Calculated properties

crystal; symmetry; system; expt.; functional; remark; V/N [A^3/atom]
rhombohedral Ta₂CSi; R3̄m, rhombohedral; -; -; revPBE; -; 14.3
orthorhombic CsCdF₂I; Pmmm, orthorhombic; -; -; PBE+D3(BJ); -; 27.3
BaGeO2S; P4/mmm; -; -; MACE-MPA-0 (machine-learned potential); -; 16.9
orthorhombic InGaAlP₃; Imm2, orthorhombic; -; -; PW91; -; 22.7
cubic CSi₇; P4̄3m, cubic; -; -; PBE; -; 17.5
tetragonal ScBiO₃; I4/mcm, tetragonal; -; ScBiO3 (C2): volume 13.73 Å³/atom (diffraction); PBE; -; 15.6
tetragonal ordered Hg₀.₅Zn₀.₅; P4/mmm, tetragonal; -; -; PBE; -; 20.4
orthorhombic GeSi₂O₆; C222, orthorhombic; at 3 GPa; -; PET-OMAD-S (machine-learned potential); -; 14.3
rhombohedral cerium monoxide; R3m, rhombohedral; at 9 GPa; -; PBEsol; not the ground state; 18.1
orthorhombic WPtSi; Pnma, orthorhombic; -; -; PET-OMat-S (machine-learned potential); -; 14.8
hexagonal ScGaO₃; P6₃/mmc, hexagonal; under biaxial strain of -1.2% in the (112̄0) plane; -; PET-OMat-S (machine-learned potential); -; 11.2
ZnS; P63/mmc; -; ZnS (4-layer polytype, P63mc): volume 19.81 Å³/atom (diffraction); r²SCAN+D3(BJ); -; 16.1
β-dilithium sulfate; P2₁/c, monoclinic; -1% uniaxial deformation along [010]; unstrained Li2SO4 (P21/c): volume 11.70 Å³/atom (diffraction); SevenNet-l3i5 (machine-learned potential); -; 12.3
PbSi7C8; P3m1; +0.75% uniaxial strain along [0001]; -; GFN1-xTB (tight binding); -; 12.0
L12 NbRu₃; -; at 7.5 GPa; -; PBEsol; -; 13.9
rhombohedral InCu₃O₂; R3̄m, rhombohedral; -; -; CHGNet 0.3.0 (machine-learned potential); -; 14.8
tetragonal KInSn₂O₆; I4̄2m, tetragonal; at 4 GPa; -; PBE; -; 12.8
orthorhombic ordered In₀.₈Ga₀.₂P; Imm2, orthorhombic; -; -; PBEsol; -; 24.2
Zn5SSe4; I-4m2; -; -; Stillinger-Weber (force field); -; 22.2
orthorhombic Ta₅NbC₆; Pmmm, orthorhombic; under biaxial strain of -3% in the (001) plane; -; CHGNet 0.3.0 (machine-learned potential); -; 11.1
orthorhombic VCr₂O₃F₃; Pmn2₁, orthorhombic; -; -; PBE+U; -; 11.3
trigonal NbMoS₂Se₂; P3m1, trigonal; under biaxial strain of -3.6% in the (0001) plane; -; PBE+D3(BJ); -; 18.1
trigonal Sn₂CGe; P3m1, trigonal; -; -; PET-OMat-S (machine-learned potential); -; 22.8
rhombohedral ordered GeS₀.₅Se₀.₅; R3̄m, rhombohedral; -; -; SevenNet-l3i5 (machine-learned potential); -; 21.6